Computed values

Experimentally, KCN (Fm-3m) has a formation enthalpy of -113 kJ/mol (298 K). At the r2SCAN0 level, KCN (Pmmn) shows an energy of formation of -0.37 eV/atom. Measurements on SrCN2 (phase not stated) find a formation enthalpy of -72.5 kcal/mol (298 K). According to LDA, beta-SrCN2 (R-3m) has an energy of formation of -1.02 eV/atom. According to PBE0, lutetium monosilicide (Cmcm) has an energy of formation of -0.82 eV/atom. Measurements on Mo (Im-3m) find a volume of 15.58 Å³/atom (diffraction). According to MS2, molybdenum (Im-3m) has a volume of 15.5 Å³/atom. At the OFR2 level, Heusler Ru2MnSi (Fm-3m) shows a volume of 12.6 Å³/atom. Measurements on Ag2Y (I4/mmm) find a = 3.701, c = 9.201 Å (MoSi2 type). At the PBE0 level, Ag2Y (I4/mmm) shows a lattice constant a of 3.736 Å and a lattice constant c of 9.242 Å. According to r2SCANh, vanadium(III) oxychloride (Pmmn) (remark: in its own antiferromagnetic order) has a net moment of 0.00 μB/atom. According to G0W0@r2SCAN, plus r2SCAN's shift by spin-orbit coupling, CaZn2P2 (P-3m1) (on the r2SCAN structure) has a calculated band gap of 1.76 eV. In the lab, Os2Si3 (Pbcn) shows a formation enthalpy of -49.5 kcal/mol (298 K). At the r2SCAN+rVV10, corrected for spin-orbit coupling level, osmium sesquisilicide (Pbcn) shows an energy of formation of -0.42 eV/atom. In experiments on EuO (Fm-3m), the formation enthalpy is -592 kJ/mol (298 K). According to PET-OMATPES (a learned potential that was trained on r2SCAN), at its own relaxed structure and not DFT's, EuO (Fm-3m) has an energy of formation of -3.08 eV/atom. When MoO3 (Pnma) is measured, a = 13.86, b = 3.697, c = 3.962 Å (diffraction, on the paper's own axes). According to optB88-vdW, α-molybdenum trioxide (Pnma) has a lattice constant a of 14.149 Å, a lattice constant b of 3.706 Å and a lattice constant c of 3.918 Å. At the r2SCAN0 level, NbCuK2S4 (Fddd) (geometry from r2SCAN plus rVV10 nonlocal correlation) shows a calculated least direct gap of 4.09 eV.